* RePS (Pmn21, #31): HSE06 hybrid DFT calculated band gap 0.00 eV
* CoPtO2 (P63/mmc): r2SCAN meta-GGA density 11.62 g/cm³, energy above competing phases -111 meV/atom, cohesive energy 5.10 eV/atom, states at Fermi level 0.10 per eV per atom
* SnP3 (tin phosphide) (R-3m, #166): r2SCAN meta-GGA density 4.13 g/cm³, energy above competing phases 5 meV/atom, states at Fermi level 0.21 per eV per atom; vs experiment: density 4.1 g/cm³ (273 K)
* Li2PdAt6 (P-31m, #162): r2SCAN+rVV10 formation energy -0.53 eV per atom
* KNa2Ni2N2 (P4/mbm): r2SCAN+rVV10 magnetic moment 0.00 μB per atom
* Sc3InO (Pm-3m): DFT (PBEsol) rise of pressure for each kelvin at fixed volume and 300 K by PBEsol 3.56 MPa/K, absolute value of the change of pressure for each kelvin at fixed volume and 300 K by PBEsol 3.56 MPa/K
* CaMgB4 (calcium magnesium boride) (P6/mmm, #191): r2SCAN meta-GGA density 2.76 g/cm³, energy above competing phases 210 meV/atom, cohesive energy 4.94 eV/atom, states at Fermi level 0.28 per eV per atom
* wurtzite GaSb (P63mc, #186): HSE06+D3 (remark: without LO-TO splitting) highest zone-center phonon 238 cm⁻¹; vs experiment: GaSb (zinc blende, F-43m): highest zone-centre phonon 225.6 cm⁻¹ (Raman scattering)
* LaAgO2 (R-3m), temperature: 300: r2SCAN meta-GGA share of the heat-carrying phonons' scattering that is by four-phonon collisions at 300 K by the Boltzmann equation in r2SCAN 14 %, free path beyond which half of the heat is carried at 300 K by the Boltzmann equation in r2SCAN 36.9 nm
* Pb-Sn compound Pb2Sn (P-3m1, #164): r2SCAN meta-GGA density 9.81 g/cm³, energy above competing phases 90 meV/atom, cohesive energy 2.88 eV/atom, states at Fermi level 0.50 per eV per atom
* Ga2Se3 (C222): HSE06 hybrid DFT magnetic moment 0.00 μB per atom
* Mg7H12F2 (P2/m, #10): HSE06 hybrid DFT static dielectric constant 9.0
* KNaTe (potassium sodium telluride) (Pnma, #62): r2SCAN meta-GGA volume 34.0 Å³ per atom; vs experiment: volume 33.78 Å³/atom (diffraction)
* NaTl2ScBr6 (sodium thallium scandium bromide) (Fm-3m, #225): r2SCAN meta-GGA magnetic moment 0.00 μB per atom
* TlAuCl4 (thallium gold chloride) (C2/c, #15): r2SCAN+rVV10 volume 27.1 Å³ per atom; vs experiment: volume 28.26 Å³/atom (diffraction)
* Cs2GeO3 (Cmcm, #63): r2SCAN+rVV10 formation energy -1.92 eV per atom